Calculated properties

| compound | space group | system | experimental value | theory | result |
|---|---|---|---|---|---|
| LiCa2AlO4 | I-42m, No. 121 | - | - | r2SCAN+D3(BJ)-ATM | mean electron effective mass 0.46 electron masses |
| ordered MgS0.5Se0.5 | I-42d, No. 122 | - | - | LDA | formation energy -1.3 eV per atom |
| Rb2LiIrBr6 | P-3m1, No. 164 | - | - | HSE06 | mean electron effective mass 0.93 electron masses |
| SrRu2O6 | P-31m, No. 162 | (10-10) in-plane biaxial strain of -1.6% | - | r2SCAN | volume 13 Å³ per atom |
| ordered LaBr2I0.5Cl0.5 | Amm2, No. 38 | at 4 GPa | - | r2SCAN+D4 | volume 28 Å³ per atom |
| alpha-yttrium dicarbide | - | (001) in-plane biaxial strain of +1% | unstrained YC2 (I4/mmm): band gap 0 eV (a metal, no gap) | HSE06 | calculated band gap 0.0 eV |
| GeAl2O4 | Ama2, No. 40 | - | - | MACE-MPA-0 (machine-learned potential) | volume 15 Å³ per atom |
| ordered Ga0.4Al0.6N | I4/mmm, No. 139 | at 4 GPa | - | r2SCAN | volume 9 Å³ per atom |
| Fe2Co | P-3m1, No. 164 | - | - | optPBE-vdW | density of states within about 0.2 eV of the Fermi level 0.429 states/eV per atom; spin polarisation near the Fermi level -27.01 %; largest spin moment on one atom 2.679 μB |
| Mg3ZnN | Pm-3m, No. 221 | - | - | PBEsol | volume 15 Å³ per atom |
| SrCaCu2 | Fm-3m | - | - | PBEsol | elastic Debye temperature 237.8 K |
| MgLa2SiO6 | C2/m, No. 12 | - | - | r2SCAN | mean distance from the Si site to its 6 nearest neighbours 1.795 Å |
| Zn2Hg4Se3S3 | P1, No. 1 | - | - | PBEsol | shear modulus (Hill average) 18.91 GPa; Young's modulus (Hill average) 51.34 GPa; Poisson's ratio (Hill average) 0.357; longitudinal speed of sound in a polycrystal 3.464 km/s; transverse speed of sound in a polycrystal 1.631 km/s; elastic Debye temperature 187.8 K |
| ordered Ba0.5Sr0.5CaOTe | P3m1, No. 156 | (0001) in-plane biaxial strain of +2.4% | - | r2SCAN | volume 30 Å³ per atom |
| BeCdSe2 | P-4m2, No. 115 | (001) plane strained biaxially by +1%, remaining dimensions unchanged | - | PBEsol+D3(BJ) | calculated smallest direct gap 1.338 eV |
| ordered Ga0.5Al0.5BP2 | Pm, No. 6 | (100) in-plane biaxial strain of -1.6% | - | LDA | energy relative to the unstrained cell 7.121 meV/atom; mean in-plane stress, positive in tension -4.731 GPa |